First-principles data

2H-zinc sulfide by DD-r2SCANH → calculated band gap 3.91 eV; vs measured: band gap 3.91 eV (2H, 2 K, gap at Gamma)
MgBeZn2O4 (P3m1) by SevenNet-0 (machine-learned potential) → energy of formation -1.97 eV/atom
CF2N2Sr2 (P-3m1, No. 164), +1% [1-100] uniaxial strain, lateral dimensions fixed by DFT-HSE06 → mean distance to the nearest neighbour 1.959 Å, shortest distance from Sr to its first shell of neighbours 2.508 Å, longest distance from Sr to its first shell of neighbours 2.665 Å
CoNiPdPt (Imma, No. 74) by DFT-r2SCAN → energy of formation -0.08 eV/atom
Be2Cd2STe3 (Pmm2) by DFT-PBEsol → energy of formation -0.38 eV/atom
Al5Y (P4/mmm) by r2SCAN+SOC (remark: doubtful) → density of states within about 0.2 eV of the Fermi level 0.415 states/eV per atom
YTlS2 (C2/m) by PET-OMAD-S (machine-learned potential) → volume 25.0 Å³/atom
GaLuTe3 (Cmc21, No. 36) by rVV10 → volume 33.9 Å³/atom
Cu6InMg (P-6m2, No. 187) by OFR2 → density of states within about 0.2 eV of the Fermi level 0.318 states/eV per atom
CuIrZn4 (P4/mmm, No. 123) by DFT-r2SCAN → resistivity times mean free path, ρλ (along c) 11.98 10⁻¹⁶ Ω m²
BaSrBi10 (C2/m), +2.25% shear strain between [010] and [100] by DFT-r2SCAN (remark: doubtful: it relaxed to a cell whose proportions differ from the given one's by over 8%) → density of states within about 0.4 eV of the Fermi level 0.425 states/eV per atom, energy relative to the unstrained cell 0.614 meV/atom, shear stress 0.252 GPa
GaMn2Ti (Fm-3m, No. 225), (001) plane strained biaxially by +1.2% by MGGAC (remark: doubtful) → net moment 1.28 μB/atom
K2MgGeO4 (I-4) by DFT (LDA) → volume 14.5 Å³/atom
AsTeY2 (R-3m, No. 166) by DFT-r2SCAN → volume 27.0 Å³/atom
I4LiNa2Tl (Cmmm, No. 65), (010) plane strained biaxially by -1% by DFT-r2SCAN → lowest optical phonon at the zone centre (negative if imaginary) 34.10 cm⁻¹, mean electronic relative permittivity 3.932, long-wavelength refractive index (mean over directions) 1.983
monteponite (cadmium oxide), (110) plane strained biaxially by -0.75% by DFT-r2SCAN → volume 12.9 Å³/atom; vs measured: unstrained CdO (Fm-3m): volume 12.94 Å³/atom (diffraction)